Calculated properties

Task: estimate the DFT (LDA) result for cubic zirconium diselenide (space group #225).
Answer: mean atomic volume 22.7 Å³/atom

Q: What does DFT-PBE give for cubic ordered Al₀.₂₅Ga₀.₇₅Sb (space group #215) (-1.2% biaxial strain in the (110) plane)?
A: The mean atomic volume is 29.5 Å³/atom.

Q: What does DFT-PBEsol give for orthorhombic Nb₃O₈W (space group #65) (at 3 GPa)?
A: The mean atomic volume is 11.4 Å³/atom.

Task: estimate the DFT-PBE result for tetragonal ordered Na₀.₅Li₀.₅H (space group #123) (-1% biaxial strain in the (001) plane).
Answer: mean atomic volume 11.3 Å³/atom

Measurements on unstrained FeSe (P63/mmc) find a volume of 17.02 Å³/atom (diffraction).
Q: What does PET-OMat-S (machine-learned potential) give for hexagonal FeSe (space group P63/mmc) (+0.75% biaxial strain in the (0001) plane)?
A: The mean atomic volume is 16.8 Å³/atom.

Task: estimate the DFT-PBE result for monoclinic As₄GeSiSn (space group #3) (-1% biaxial strain in the (001) plane).
Answer: mean atomic volume 24.7 Å³/atom

Experiment gives GdNaO2 (I41/amd) a volume of 14.28 Å³/atom (diffraction).
Q: What does MACE-MPA-0 (machine-learned potential) give for tetragonal GdNaO₂ (space group #141)?
A: The mean atomic volume is 14.6 Å³/atom.

Task: estimate the SevenNet-0 (machine-learned potential) result for orthorhombic HfN₃TaW (space group #44) (remark: doubtful: it relaxed to a cell whose proportions differ from the given one's by over 8%).
Answer: mean atomic volume 10.9 Å³/atom